First-principles data

PET-MAD-S 1.6 (machine-learned potential) gives CdHgZn2S4 (Cm) (-2% biaxial strain in the (100) plane) a volume of 22.0 Å³/atom.
SevenNet-0 (machine-learned potential) gives hexagonal ordered W<sub>0.8</sub>Mo<sub>0.2</sub>N (P-6m2) a volume of 10.4 Å³/atom.
MACE-MPA-0 (machine-learned potential) gives cubic B3 In1 N4 (P-43m) a volume of 8.1 Å³/atom.
GFN1-xTB (tight binding) predicts that cubic ordered Sn<sub>0.125</sub>Si<sub>0.375</sub>Ge<sub>0.5</sub> (P-43m) (-1.5% biaxial strain in the (111) plane) has a volume of 23.6 Å³/atom.
r2SCAN gives MoSi2-type Au<sub>2</sub>Al a volume of 16.4 Å³/atom.
PBEsol gives La2BiSb3 (Aem2) (-1% biaxial strain in the (001) plane) a volume of 29.5 Å³/atom.
PBE predicts that MnFe2 (Fmmm) has a volume of 11.2 Å³/atom.
r2SCAN predicts that CsCdI3 (Pm-3m) has a volume of 42.9 Å³/atom.
PBEsol gives rhombohedral barium titanate a volume of 12.8 Å³/atom. When BaTiO3 (R3m) is measured, the volume is 12.84 Å³/atom (diffraction).
PBE predicts that LiCuS (P4/nmm) has a volume of 14.7 Å³/atom.
PET-OMAD-S (machine-learned potential) predicts that hexagonal ordered W<sub>0.5</sub>Mo<sub>0.5</sub>N (P-6m2) (P-6m2 order with 12% unlike pairs) has a volume of 9.9 Å³/atom.
PBEsol gives Al4Sb3P (P-43m) a volume of 26.9 Å³/atom.
PBE gives orthorhombic ordered Hf<sub>0.6</sub>Zr<sub>0.2</sub>Ti<sub>0.2</sub>N (Imm2) a volume of 11.4 Å³/atom.
WC gives β-brass (CuZn) (Pm-3m) a volume of 12.3 Å³/atom. As measured, it has a volume of 12.77 Å³/atom (diffraction).
PET-OMAD-S (machine-learned potential) predicts that monoclinic ordered Ga<sub>0.5</sub>In<sub>0.5</sub>Sb (C2/m) has a volume of 24.7 Å³/atom.
MACE-MPA-0 (machine-learned potential) predicts that ZrOSe (F-43m) has a volume of 18.4 Å³/atom.
vdW-DF-cx gives trigonal ordered Mg<sub>0.5</sub>Zn<sub>0.5</sub>Se (P3m1) a volume of 25.2 Å³/atom.
r2SCAN predicts that tetragonal Ba1 O2 P1 Sb1 (P4/mmm) has a volume of 18.3 Å³/atom.
MACE-MPA-0 (machine-learned potential) gives Ni8GeSi3 (Imm2) (at 2 GPa) a volume of 11.1 Å³/atom.
vdW-DF-cx predicts that inverse perovskite Ca<sub>3</sub>PbO has a volume of 22.3 Å³/atom. Experimentally, it has a volume of 22.77 Å³/atom (diffraction).
PBEsol gives hexagonal Ge1 Pb1 (P6<sub>3</sub>/mmc) (at 4.5 GPa) a volume of 25.0 Å³/atom.
PBE predicts that orthorhombic Ge2 Mn1 Re1 Tb1 (Imma) has a volume of 17.7 Å³/atom.
PET-OMat-S+D3(BJ) (machine-learned potential) predicts that orthorhombic ordered W<sub>0.25</sub>Mo<sub>0.75</sub>S<sub>2</sub> (Imm2) has a volume of 17.5 Å³/atom.
PBE predicts that cubic perovskite lead titanate (at 6 GPa) has a volume of 12.1 Å³/atom. Measurements on PbTiO3 (P4mm) at ambient pressure find a volume of 12.67 Å³/atom (158 K, diffraction).